Calculations on monoclinic LaScO$_4$ in Cm with PBEsol yield a V/N of 13 A^3/atom.

With MACE-MPA-0 (machine-learned potential), we obtain for tetragonal HfTiNi$_2$Si$_2$ in P$\bar{4}$m2 a V/N of 15 A^3/atom.

With r2SCAN, we obtain for tetragonal Ta$_2$IrRu$_5$Si$_4$ in I4/mmm a V/N of 14 A^3/atom.

With PET-OMat-S (machine-learned potential), we obtain for cubic VMo$_3$ in Fm$\bar{3}$m a V/N of 15 A^3/atom.

Calculations on monoclinic Sc$_3$Te$_2$Se$_2$ in C2/m with PBEsol yield a V/N of 24 A^3/atom.

Calculations on BaMg6Ag4 in P-6m2 with PET-OMAD-S (machine-learned potential) yield a V/N of 22 A^3/atom.

With MS1, we obtain for tetragonal Ti$_2$CoIrAs$_2$ in P$\bar{4}$m2 a V/N of 16 A^3/atom.

With SCAN, we obtain for tetragonal SrPbO$_2$ in P4/mmm a V/N of 17 A^3/atom.

Calculations on orthorhombic WSnS$_3$Se in Imm2 with MACE-MPA-0 (machine-learned potential) yield a V/N of 23 A^3/atom.

With PET-MAD-S 1.6 (machine-learned potential), we obtain for tetragonal LiPbTeF in P4/nmm a V/N of 22 A^3/atom.

Calculations on chalcopyrite CuGaSe$_2$ with PBE0 yield a V/N of 22 A^3/atom. Experiment gives it a volume of 21.76 Å³/atom (293 K, diffraction).

Calculations on cubic Ti$_4$FeRu$_3$Al$_8$ in P$\bar{4}$3m with vdW-DF2 yield a V/N of 15 A^3/atom.